## PbZrO3 (space group R-3)
DFT-r2SCAN results
volume per atom: 17.2 A^3/atom
experiment: PbZrO3 (Pbam): volume 14.25 Å³/atom (300 K, diffraction)

## CsCl-type PtAl
DFT-PBEsol results
volume per atom: 14.3 A^3/atom

## LaCu2F6 (space group C2/m, no. 12)
SevenNet-l3i5 (machine-learned potential) results
volume per atom: 15.2 A^3/atom

## PbGe3STe2Se (space group Cm, no. 8)
DFT-r2SCAN results
volume per atom: 26.9 A^3/atom

## half-Heusler ZrNiGe
DFT-r2SCAN results
volume per atom: 16.7 A^3/atom

## Cu3SbTe4 (space group Fmm2)
MACE-MPA-0 (machine-learned potential) results
volume per atom: 28.8 A^3/atom

## AuInTe2 (space group Pccm, no. 49)
HSE06+D3 results
volume per atom: 33.5 A^3/atom

## Sc3RuPd2 (space group P4/mmm, no. 123)
DFT-PBEsol results
volume per atom: 16.9 A^3/atom

## ordered Cd0.75Zn0.25Te0.5Se0.5 (space group C2, no. 5)
DFT-PBEsol results
volume per atom: 29.2 A^3/atom

## HoCuAs2 (space group P4/nmm, no. 129)
DFT-r2SCAN results
volume per atom: 18.5 A^3/atom
experiment: volume 18.34 Å³/atom (diffraction)

## CoPd2 (space group C2/m, no. 12)
MACE-MPA-0 (machine-learned potential) results
volume per atom: 14.2 A^3/atom

## HgIn2PbI4 (space group C2/m)
DFT-PBEsol results
volume per atom: 36.0 A^3/atom